MgPb$_{2}$Se$_{3}$ (P$\bar{3}$m1) by r2SCAN => V/N 26.5 Å³ per atom
LaIrPoO6 (P312) by optB88-vdW => V/N 15.0 Å³ per atom
TiRu$_{4}$ (I4/m) by PBEsol => V/N 13.8 Å³ per atom
CdSiN$_{2}$ (I$\bar{4}$2d), biaxially strained by -1.2% in the (001) plane by HSE06 => V/N 11.6 Å³ per atom
TaMo$_{3}$N$_{4}$ (P$\bar{3}$m1) by HSE12s => V/N 9.9 Å³ per atom
Ba2BiTaO6 (C2/m) by OFR2 => V/N 15.6 Å³ per atom
PdAg$_{2}$Ga (Fmmm) by PET-OMat-S (machine-learned potential) => V/N 16.6 Å³ per atom
InSbTeSSe (Pm) by HSE06+D3(BJ) => V/N 28.1 Å³ per atom
D022 TaAl$_{3}$, biaxially strained by -1.5% in the (100) plane by r2SCAN => V/N 15.3 Å³ per atom [observed: unstrained TaAl3 (I4/mmm): volume = 15.75 Å³/atom (293 K, diffraction)]
V6CuNi (Pm-3) by HSE06 => V/N 12.5 Å³ per atom
KCl$_{2}$F (P4/mmm) by LAK => V/N 23.8 Å³ per atom
In$_{2}$Ge$_{2}$Te$_{7}$ (Fd$\bar{3}$m) by vdW-DF2 => V/N 37.9 Å³ per atom
Al3PAs2 (Imm2) by GFN1-xTB (tight binding) => V/N 21.5 Å³ per atom
La$_{5}$LuIn$_{2}$N$_{2}$ (I4/mmm) by SCAN+rVV10 => V/N 25.5 Å³ per atom
W$_{5}$TaAl$_{2}$ (P$\bar{4}$m2) by HSE06 => V/N 15.5 Å³ per atom
Mg2GeO4 (Imma), at 12 GPa by MACE-MPA-0 (machine-learned potential) => V/N 9.9 Å³ per atom [observed: Mg2GeO4 (Fd-3m) at ambient pressure: volume = 10.01 Å³/atom (diffraction)]
BeO (P4$_{2}$/mnm), at a pressure of 10 GPa by PET-OMat-S (machine-learned potential) => V/N 7.0 Å³ per atom [observed: BeO (P42/mnm) at ambient pressure: volume = 6.97 Å³/atom (diffraction)]
Mg2ZrCu (I4/mmm) by EAM (force field) => V/N 18.9 Å³ per atom
BaPdNiAl (R3m) by HSE06 => V/N 22.6 Å³ per atom
CsRb$_{2}$NbSe$_{3}$Te (Cm) by PBEsol => V/N 38.0 Å³ per atom
NaSrP (F$\bar{4}$3m) by r2SCAN => V/N 29.0 Å³ per atom
Cs$_{5}$AuO$_{2}$Se (P4/mmm) by PBEsol => V/N 36.1 Å³ per atom
V5Ge (Cmmm), at 15 GPa by r2SCAN+D3(BJ)-ATM => V/N 12.3 Å³ per atom
InGaSSe (Cm) by LDA (remark: doubtful: it relaxed to a cell whose proportions differ from the given one's by over 8%) => V/N 21.9 Å³ per atom
CaPd2As2P2 (Immm) by optB86b-vdW => V/N 21.0 Å³ per atom
Ga4Sb3P (P-43m), -4.5% uniaxial strain along [111] by r2SCAN => V/N 25.8 Å³ per atom
LaPtGe3 (I4mm), +1.5% uniaxial strain along [001] by HSE06 => V/N 20.3 Å³ per atom
ScCo2Pb (Fm-3m) by HSE06 (remark: doubtful) => V/N 17.1 Å³ per atom
GeBiTe2Se (C2), +0.5% biaxial strain in the (001) plane by HSE06+D3(BJ) => V/N 30.1 Å³ per atom
Ba$_{4}$TeSI$_{2}$ (P2/m) by HSE06 => V/N 40.4 Å³ per atom
CaAs$_{2}$O$_{6}$ (P$\bar{3}$1m) by LDA => V/N 11.2 Å³ per atom
chalcopyrite CuInSe$_{2}$ (I$\bar{4}$2d) by LDA => V/N 23.7 Å³ per atom [observed: volume = 24.26 Å³/atom (diffraction)]